DFT results

Fe$_{6}$Co$_{2}$PtNi$_{3}$ in Pm, No. 6, +2.4% biaxial strain in the (001) plane | EAM (force field) | E$_{strain}$ -1.877 meV per atom | mean in-plane stress (negative in compression) -2.139 GPa
GeBi$_{2}$Sb$_{2}$Te$_{7}$ in P3m1, No. 156, +3% biaxial strain in the (0001) plane, other dimensions held | rev-vdW-DF2 (remark: doubtful: the gap is so narrow that the bands may be inverted) | electron effective mass 0.13 m₀
MnTe in P63/mmc, at 2 GPa | SCAN | total magnetic moment per atom 0.00 Bohr magnetons per atom
BaPbHf$_{2}$O$_{6}$ in P4/mmm, No. 123 | r2SCAN | electron effective mass 0.82 m₀
Ba$_{2}$ZrTiO$_{6}$ in P4/mmm, No. 123, +2% uniaxial strain along [110] | PBEsol | computed energy band gap 1.70 eV; vs experiment: unstrained Ba2ZrTiO6 (alloy, Pm-3m): band gap = 3.3 eV (diffuse reflectance)
Co6TaGeSi in P-6, no spin | LDA | average DOS within approximately ±0.2 eV of the Fermi level 1.235 states/eV per atom
IrCu in P$\bar{6}$m2, No. 187 | PBEsol | heat of formation 0.14 eV per atom
NbNiAl$_{2}$ in I$\bar{4}$m2, No. 119, +3% shear strain between [110] and [001] | PBE | average DOS within approximately ±0.2 eV of the Fermi level 0.839 states/eV per atom | average electron speed at the Fermi level 2.933 10⁵ m/s
magnesium germanium nitride (MgGeN$_{2}$) in P3m1, No. 156, -1.5% biaxial strain in the (0001) plane | PBE0 | computed minimum direct band gap 2.242 eV; vs experiment: MgGeN2 (Pna21): band gap = 4.28 eV (film, optical transmittance)
germanium-I | GFN1-xTB (tight binding) | H$_{V}$ (empirical estimate) 5.076 GPa | isotropic aggregate V$_{P}$ 4.805 km/s | S-wave velocity of the polycrystalline material 2.607 km/s | θ$_{D}$ from elastic constants 298.6 K; vs experiment: Knoop hardness = 7.65 GPa, longitudinal speed of sound = 5.41 km/s, transverse speed of sound = 3.18 km/s (298 K, quasi-isotropic), Debye temperature = 374 K (compiled low-temperature limit)
InGa$_{2}$P$_{2}$As in Cm, No. 8 | PET-MAD-S 1.6 (machine-learned potential) | volume 22.8 Å^3/atom
Mn₆YGe₆ in P6/mmm, no. 191 | PBE | maximum site-projected spin moment 2.110 μ_B; vs experiment: ordered moment = 1.98 μB (for Mn, 2 K, neutron diffraction)